Computed values

Within MACE-MPA-0 (machine-learned potential), SrZrN$_2$ [#166] ((0001) plane strained biaxially by +1.2%) is found to have a V/N of 15.0 Å3/atom.
Within PET-MAD-S 1.6 (machine-learned potential), stannite-type Cu$_2$CdSnTe$_4$ (uniaxial strain ε = +1.5% along [100]) is found to have a V/N of 30.4 Å3/atom.
Within optB88-vdW, FeB2 [P6/mmm] is found to have a V/N of 7.4 Å3/atom. As measured, it has a volume of 8.12 Å³/atom (diffraction).
Within rigid-ion Morse (force field), 2H delafossite copper(I) aluminate ((11$\bar{2}$0) plane strained biaxially by -1%) is found to have a V/N of 9.7 Å3/atom. Experimentally, unstrained CuAlO2 (P63/mmc) has a volume of 9.99 Å³/atom (diffraction).
Within r2SCAN+rVV10, HfNb$_2$WO$_{10}$ [#99] is found to have a V/N of 14.2 Å3/atom.
Within CHGNet 0.3.0 (machine-learned potential), BeCd$_3$S$_3$Se [#156] (under 1 GPa) is found to have a V/N of 23.1 Å3/atom.
cubic barium titanium oxide [#221] was studied in Hartree-Fock+SOC, where its V/N equals 12.8 Å3/atom. Measurements on it find a volume of 13.61 Å³/atom (diffraction).
Sc3As2S [Immm] was studied in hybrid DFT (HSE06), where its V/N equals 19.4 Å3/atom.
Within hybrid DFT (HSE06), Ca$_3$GeO [#74] is found to have a V/N of 21.0 Å3/atom. In experiments on Ca3GeO (Pm-3m), the volume is 21.14 Å³/atom (diffraction).
Within PET-OMat-S (machine-learned potential), FePtCu$_2$ [#99] is found to have a V/N of 12.9 Å3/atom.
sodium tetraselenoantimonate [#121] was studied in PET-OMAD-S (machine-learned potential), where its V/N equals 32.7 Å3/atom. When Na3SbSe4 (I-43m) is measured, the volume is 26.38 Å³/atom (diffraction).
Within DFT (r2SCAN), Cu$_2$ZnSiSSe$_3$ [#8] ((001) plane strained biaxially by +1.6%) is found to have a V/N of 20.5 Å3/atom.